{"formula": "NaLiZn2N2", "sg": "P-4m2", "xc": "DFT (r2SCAN)", "net spin moment [μ_B/atom]": 0.00}
{"formula": "As2Se3", "sg": "C2/m", "xc": "r2SCAN+D4", "net spin moment [μ_B/atom]": 0.00}
{"formula": "Co3TeO6", "sg": "No. 15", "xc": "r2SCAN+U", "net spin moment [μ_B/atom]": 0.00}
{"formula": "manganese titanium oxide (Mn3Ti5O12)", "sg": "No. 1", "xc": "r2SCAN+U", "remark": "the magnetic order is undecided", "net spin moment [μ_B/atom]": 0.15}
{"formula": "sodium chromium selenide (NaCrSe2)", "sg": "No. 227", "xc": "DFT (PBE)", "net spin moment [μ_B/atom]": 0.75, "lab value": "NaCrSe2 (R-3m): saturation moment per atom = 0.75 μB (single crystal, in a saturating field, 2 K, SQUID magnetometry)"}
{"formula": "beryllium uranium zirconium nitride (Be2UZrN4)", "sg": "No. 82", "xc": "DFT (r2SCAN)", "net spin moment [μ_B/atom]": 0.25}
{"formula": "KSmSe4", "sg": "P4/nbm", "xc": "DFT (PBE)", "remark": "4f moments left out", "net spin moment [μ_B/atom]": 0.00}
{"formula": "mercury tantalum oxide (HgTa2O6)", "sg": "No. 136", "xc": "DFT (r2SCAN)", "net spin moment [μ_B/atom]": 0.00}
{"formula": "Hf3Rh2IrBi3", "sg": "I-4m2", "xc": "DFT (PBE)", "net spin moment [μ_B/atom]": 0.00}
{"formula": "LiRhO2", "sg": "Fd-3m", "xc": "DFT (r2SCAN)", "net spin moment [μ_B/atom]": 0.00}
{"formula": "yttrium iron oxide (YFe2O4)", "sg": "No. 166", "xc": "DFT (r2SCAN)", "net spin moment [μ_B/atom]": 0.00}
{"formula": "potassium barium indium sulfide (KBa2InS4)", "sg": "No. 36", "xc": "r2SCAN+rVV10", "net spin moment [μ_B/atom]": 0.00}
{"formula": "TiK2At6", "sg": "No. 128", "xc": "r2SCAN+rVV10", "net spin moment [μ_B/atom]": 0.00}
{"formula": "rubidium palladium chloride (Rb2PdCl4)", "sg": "No. 123", "xc": "r2SCAN+rVV10", "net spin moment [μ_B/atom]": 0.00}
{"formula": "barium gadolinium palladium oxide (BaGd2PdO5)", "sg": "No. 127", "xc": "DFT (r2SCAN)", "net spin moment [μ_B/atom]": 0.00}
{"formula": "rubidium copper vanadium sulfide (RbCu2VS4)", "sg": "No. 40", "xc": "r2SCAN+rVV10", "net spin moment [μ_B/atom]": 0.00}
{"formula": "rubidium vanadium bromide (Rb3V2Br9)", "sg": "No. 194", "xc": "r2SCAN+U+rVV10", "remark": "the magnetic order is undecided", "net spin moment [μ_B/atom]": 0.29}
{"formula": "potassium barium tin telluride (K2BaSnTe4)", "sg": "No. 121", "xc": "r2SCAN+rVV10", "net spin moment [μ_B/atom]": 0.00}
{"formula": "lutetium yttrium hafnium oxide (Lu2Y2Hf3O12)", "sg": "No. 2", "xc": "DFT (PBE)", "net spin moment [μ_B/atom]": 0.00}
{"formula": "barium gold arsenide (BaAu8As)", "sg": "No. 71", "xc": "DFT (r2SCAN)", "net spin moment [μ_B/atom]": 0.00}
{"formula": "barium beryllium phosphide (BaBe2P2)", "sg": "No. 139", "xc": "r2SCAN+rVV10", "net spin moment [μ_B/atom]": 0.00}
{"formula": "sodium niobium sulfide (NaNbS6)", "sg": "No. 9", "xc": "DFT (r2SCAN)", "net spin moment [μ_B/atom]": 0.00}
{"formula": "intermetallic AcAu2", "sg": "No. 141", "xc": "DFT (PBEsol)", "net spin moment [μ_B/atom]": 0.00}
{"formula": "Sr2CoB2O6", "sg": "No. 12", "xc": "r2SCAN+U", "net spin moment [μ_B/atom]": 0.00}
{"formula": "strontium nickel silicide (SrNi2Si)", "sg": "No. 59", "xc": "DFT (r2SCAN)", "net spin moment [μ_B/atom]": 0.00}
{"formula": "intermetallic La2Zn15Ga2", "sg": "No. 166", "xc": "DFT (r2SCAN)", "net spin moment [μ_B/atom]": 0.00}
{"formula": "double perovskite MoMgSr2O6", "sg": "No. 87", "xc": "DFT (PBE)", "net spin moment [μ_B/atom]": 0.00}
{"formula": "rhodium niobium sulfide (RhNb3S6)", "sg": "No. 182", "xc": "DFT (r2SCAN)", "net spin moment [μ_B/atom]": 0.00}
{"formula": "Tl2BaTe2", "sg": "R-3m", "xc": "r2SCAN+rVV10", "net spin moment [μ_B/atom]": 0.00}
{"formula": "cerium iridium silicide (CeIr2Si)", "sg": "No. 141", "xc": "DFT (PBE)", "net spin moment [μ_B/atom]": 0.12}
{"formula": "SrAlSbTe4", "sg": "P21", "xc": "DFT (r2SCAN)", "net spin moment [μ_B/atom]": 0.00}
{"formula": "NiHfCl6", "sg": "R-3", "xc": "r2SCAN+U", "net spin moment [μ_B/atom]": 0.00}